DFT results

Compound & Symmetry & Case & Method & Remark & Result & expt. \\
\hline
Se & P3121 & - & DFT-PBE & doubtful: it relaxed to a cell whose proportions differ from the given one's by over 8% & V/N 28.2 Å^3/atom & volume 26.10 Å³/atom (diffraction) \\
AsIn$_{2}$Sb & R$\bar{3}$m & - & DFT-PBE & - & V/N 26.4 Å^3/atom & - \\
cubic perovskite O$_{3}$PbSn & Pm$\bar{3}$m & - & DFT-PBE & - & volumetric mass density 8.856 g/cm³; average nearest-neighbor distance ⟨d$_{NN}$⟩ 2.233 angstrom; a-axis lattice constant 4.123 angstrom; average Sn-site bond length (6 nearest neighbors) 2.062 angstrom & O3PbSn (phase not stated): density 8.1 g/cm³ \\
Cd$_{2}$S$_{4}$SeZn$_{3}$ & R3m & P = 1.5 GPa & DFT-r2SCAN & - & m$_{h}$* (harmonic average over directions) 0.374 m_e & - \\
Al$_{3}$NiPt & P3m1 & - & SevenNet-0 (machine-learned potential) & - & lowest zone-center optical phonon frequency (negative if imaginary) 110.0 cm-1 & - \\
cubic perovskite F$_{3}$KNi & - & +0.75% (001) biaxial strain & DFT-r2SCAN & not the ground state; without LO-TO splitting & ω$_{max}$(Γ) 453 cm-1 & unstrained F3KNi (Pm-3m): highest zone-centre phonon 447.5 cm⁻¹ (infrared reflectivity fit) \\
AlLu$_{2}$N$_{3}$ & P$\bar{3}$m1 & P = 3 GPa & DFT-PBE & - & lowest zone-center optical phonon frequency (negative if imaginary) 91.87 cm-1 & - \\
vacancy-ordered double perovskite Cl$_{6}$Rb$_{2}$Sn & - & - & DFT-PBE & - & calculated band gap E$_{g}$ 2.48 eV & optical gap 4.42 eV (powder, diffuse reflectance) \\
MoNbSe$_{4}$ & P$\bar{6}$m2 & -2.4% (0001) biaxial strain & WC & - & electronic density of states near the Fermi level (within about 0.2 eV) 0.490 states/eV per atom & - \\
Co$_{3}$Cu$_{3}$Ni$_{4}$ & P3m1 & -1% (0001) biaxial strain & DFT-r2SCAN & - & a-axis lattice constant 2.450 angstrom; cell parameter along the c axis 20.54 angstrom; volumetric mass density 9.362 g/cm³; average nearest-neighbor distance ⟨d$_{NN}$⟩ 2.443 angstrom; minimum first-shell distance around Ni 2.449 angstrom; maximum first-shell Ni–neighbour separation r$_{max}$ 2.532 angstrom & - \\
c-HfO$_{2}$ & - & - & HSE06@PBE & - & calculated minimum direct energy gap 5.615 eV & HfO2 (phase not stated): smallest direct gap 5.9 eV \\
Ba2CaWO6 & I4/m & +2.4% biaxial strain in the (110) plane, other dimensions held & PET-OMAD-S (machine-learned potential) & - & energy difference ΔE with respect to the unstrained lattice 14.08 meV atom⁻¹; avg. in-plane stress (+ = tension) 6.003 GPa & - \\
Ga$_{5}$InN$_{6}$ & P3m1 & - & DFT-PBEsol & - & V/N 12.0 Å^3/atom & - \\
As$_{2}$Ca$_{2}$OSr$_{2}$ & Cmm2 & +1% (100) biaxial strain & DFT-PBEsol & - & m$_{h}$* (harmonic average over directions) 0.340 m_e; energy difference ΔE with respect to the unstrained lattice 1.603 meV atom⁻¹; avg. in-plane stress (+ = tension) 1.094 GPa & - \\
S$_{2}$V & - & two-dimensional (2D) nanosheet & DFT-PBEsol & - & average in-plane Young's modulus Y$_{2D}$ 96.09 N/m & - \\
gamma-NOTa & - & -0.8% strain applied along the [100] axis & DFT-PBEsol & - & V/N 13.4 Å^3/atom & unstrained NOTa (C2/m): volume 13.51 Å³/atom (diffraction) \\